| Crystal | Symmetry | Case | expt. | Functional | Remark | Result |
|---|---|---|---|---|---|---|
| Li2BiNbO6 | R-3 | - | - | DFT-PBE | - | elastic Debye temperature 518.7 K |
| Ba2AlTaO6 | P4/mmm | ε_biax = +2% in the (001) plane, all other strains zero | - | HSE06@PBE | - | calculated smallest direct gap 3.125 eV |
| Na5Cl4Br | I4/mmm | - | - | PET-OMat-S (machine-learned potential) | - | lowest optical phonon at the zone centre (negative if imaginary) 44.34 cm⁻¹ |
| MoWS4 | - | freestanding sheet | - | DFT-PBEsol | - | ionization potential 5.86 eV |
| EuPd2As2 | P4/mmm | - | - | PBE+U | - | net magnetic moment 1.40 μB per atom |
| CdCu2O3 | P3m1 | -0.8% biaxial strain in the (0001) plane | - | DFT-PBEsol | - | lattice constant a 3.243 Å; lattice constant c 16.43 Å; density 6.383 g/cm³; mean distance to the nearest neighbour 1.985 Å; shortest distance from O to its first shell of neighbours 1.904 Å; longest distance from O to its first shell of neighbours 2.189 Å |
| Na2YAgBr6 | Fm-3m | - | - | DFT-PBE | - | volume 35.1 Å³ per atom |
| KNi4Sn2 | I4/mcm | - | - | DFT-PBE | - | largest spin moment on one atom 0.000 μB |
| FeCo2Pd | P4mm | - | - | PET-OMat-S (machine-learned potential) | - | formation energy 0.01 eV per atom |
| HfTiNbN3 | P-3m1 | ε_[0001] = +3%, uniaxial | - | PET-OMat-S (machine-learned potential) | - | volume 10.9 Å³ per atom |
| Ge5C3 | Amm2 | at 10 GPa | - | GFN1-xTB (tight binding) | doubtful: it relaxed to a cell whose proportions differ from the given one's by over 8% | volume 14.7 Å³ per atom |
| CSi2 | I-4m2 | - | - | MACE-MPA-0 (machine-learned potential) | - | shear modulus (Hill average) 72.09 GPa; Young's modulus (Hill average) 185.1 GPa; elastic constant C11 243.7 GPa; elastic constant C12 60.80 GPa; elastic constant C13 111.9 GPa; elastic constant C33 233.4 GPa |
| wurtzite CdTe | P63mc | at 0.5 GPa | CdTe (F-43m) at ambient pressure: volume 34.01 Å³/atom (diffraction) | Stillinger-Weber (force field) | - | volume 33.6 Å³ per atom |
| Ge4S2SeTe | Pm | -1% (001) biaxial strain | - | GLLB-SC | doubtful | mean electron effective mass 0.40 electron masses |
| CuAu-I-type PtMn | - | - | - | DFT (r2SCAN) | not the ground state | density of states within about 0.2 eV of the Fermi level 0.231 states/eV per atom; mean Fermi velocity 9.904 10⁵ m/s; spin polarisation near the Fermi level -3.78 %; shear modulus (Hill average) 81.37 GPa; Young's modulus (Hill average) 212.8 GPa; elastic constant C11 294.6 GPa |
| Ag3In3BiSb | Pmm2 | - | - | DFT-PBEsol | - | formation energy 0.08 eV per atom |